First-principles data

1. ZnNaRb₂F₆ [Fm3̄m]: HSE06 (remark: without LO-TO splitting) highest zone-center phonon frequency 434 cm-1
2. Y₄SiSeS₂ [P2/m]: PBEsol (remark: without LO-TO splitting) highest zone-center phonon frequency 332 cm-1
3. In₂S₂Se [R3̄m]: PET-OMat-S+D3(BJ) (machine-learned potential) (remark: without LO-TO splitting) highest zone-center phonon frequency 279 cm-1
4. MnP-type PtGe, biaxially strained by -0.75% in the (100) plane: r2SCAN (remark: without LO-TO splitting) highest zone-center phonon frequency 254 cm-1
5. Al₂RuZr [Cmcm]: PET-OMat-S (machine-learned potential) (remark: without LO-TO splitting) highest zone-center phonon frequency 366 cm-1
6. NiGe₂ [Fm3̄m]: SevenNet-0 (machine-learned potential) (remark: without LO-TO splitting) highest zone-center phonon frequency 189 cm-1
7. BaSiF₆ [R3̄m], +2% uniaxial strain parallel to [0001]: PET-MAD-S 1.6 (machine-learned potential) (remark: without LO-TO splitting) highest zone-center phonon frequency 701 cm-1
8. AgRh₂La₂ [P2/m], biaxially strained by -1.2% in the (001) plane: r2SCAN (remark: without LO-TO splitting) highest zone-center phonon frequency 158 cm-1
9. NbLiTeO₆ [R3]: PBEsol (remark: without LO-TO splitting) highest zone-center phonon frequency 871 cm-1
10. Fe2RuIn3 [P4/mmm]: SevenNet-l3i5 (machine-learned potential) (remark: without LO-TO splitting) highest zone-center phonon frequency 201 cm-1
11. AgLaOS [Cmme], in the LaAuOS lattice: LDA (remark: without LO-TO splitting) highest zone-center phonon frequency 462 cm-1
12. Ga₂ScZr₆N₃ [C2/m]: PBEsol (remark: without LO-TO splitting) highest zone-center phonon frequency 540 cm-1
13. AlZn₂Mo [P4/mmm], shear strain of +4.5% between the [100] and [001] directions: LDA (remark: without LO-TO splitting) highest zone-center phonon frequency 349 cm-1
14. ZnHg₃Se₄ [I4̄2m]: GAM (remark: without LO-TO splitting) highest zone-center phonon frequency 162 cm-1
15. Heusler NbCo2Al [Fm-3m], +1.6% biaxial strain in the (001) plane: r2SCAN (remark: without LO-TO splitting) highest zone-center phonon frequency 329 cm-1
16. CuCs₃F₆ [P1̄], at 2 GPa: HSE06 (remark: without LO-TO splitting) highest zone-center phonon frequency 513 cm-1
17. PdZr₈ [I4/mmm], in the Ta₈Pd lattice: PET-MAD-S 1.6 (machine-learned potential) (remark: without LO-TO splitting) highest zone-center phonon frequency 243 cm-1
18. NbTa2C2 [R-3m]: MACE-MPA-0 (machine-learned potential) (remark: without LO-TO splitting) highest zone-center phonon frequency 633 cm-1
19. CuCaSi₃ [I4mm]: PBEsol (remark: without LO-TO splitting) highest zone-center phonon frequency 396 cm-1
20. CsCl-type InPd: MACE-MPA-0 (machine-learned potential) (remark: without LO-TO splitting) highest zone-center phonon frequency 131 cm-1
21. Ni₈CrV [P4/m], biaxially strained by +1.2% in the (001) plane: PBEsol (remark: without LO-TO splitting) highest zone-center phonon frequency 280 cm-1
22. NbRhNi2 [P4/mmm]: PBEsol (remark: without LO-TO splitting) highest zone-center phonon frequency 249 cm-1
23. NaS₂F₂ [C2/m]: PBEsol (remark: without LO-TO splitting) highest zone-center phonon frequency 747 cm-1
24. cubic perovskite TaKO₃, shear strain of +3.6% between the [001] and [110] directions: PBEsol (remark: without LO-TO splitting) highest zone-center phonon frequency 544 cm-1; vs experiment: unstrained TaKO3 (Pm-3m): highest zone-centre phonon = 543 cm⁻¹ (powder, 300 K, infrared reflectivity)